Computed values

VAlO$_{3}$ (R32, #155), +0.5% (0001) biaxial strain; DFT-PBEsol; spin polarisation near the Fermi level: 99.99 %; largest on-site spin moment: 1.825 μB; energy relative to the unstrained structure: 0.528 meV per atom; mean in-plane stress σ$_{∥}$ (positive = tensile): 2.234 GPa
SiGe$_{5}$N$_{8}$ (Pm, #6), +1.5% (001) biaxial strain; DFT-PBEsol; volume: 12.2 Å³ per atom
zinc-blende BP (F$\bar{4}$3m, #216); rSCAN; E$_{f}$: -0.49 eV per atom; vs observed: formation enthalpy = -115 kJ/mol (give or take 0.024, from β-rhombohedral boron and white phosphorus, at 298 K, by fluorine combustion calorimetry)
NbSe$_{2}$, 2D sheet, +3.6% in-plane biaxial strain; GFN1-xTB (tight binding) (remark: without LO-TO splitting); highest Γ-point phonon frequency: 228 cm⁻¹
BiScO$_{3}$ (Pmm2, #25); DFT-PBE; density ρ: 6.534 g cm⁻³; mean nearest-neighbour distance: 2.158 Å; a: 3.332 Å; b: 4.089 Å; lattice parameter c: 5.632 Å; ⟨d⟩ from the Bi site to its 6 NNs: 2.462 Å
HfZrTi$_{2}$O$_{8}$ (P$\bar{4}$m2, #115), -2.4% (110) biaxial strain, out-of-plane dimension fixed; DFT-PBEsol (remark: without LO-TO splitting); highest Γ-point phonon frequency: 737 cm⁻¹
W3MoCrN5 (P3m1), +0.5% uniaxial strain along [0001]; DFT-PBEsol; mean density of states in a window of roughly ±0.2 eV centred on E$_{F}$: 0.633 states/eV per atom; spin polarisation near the Fermi level: 12.15 %; energy relative to the unstrained structure: 0.428 meV per atom; applied uniaxial stress (σ > 0 for tension): 3.381 GPa
Ga$_{5}$AlN$_{6}$ (Cm, #8); PET-OMAD-S (machine-learned potential) (remark: without LO-TO splitting); highest Γ-point phonon frequency: 713 cm⁻¹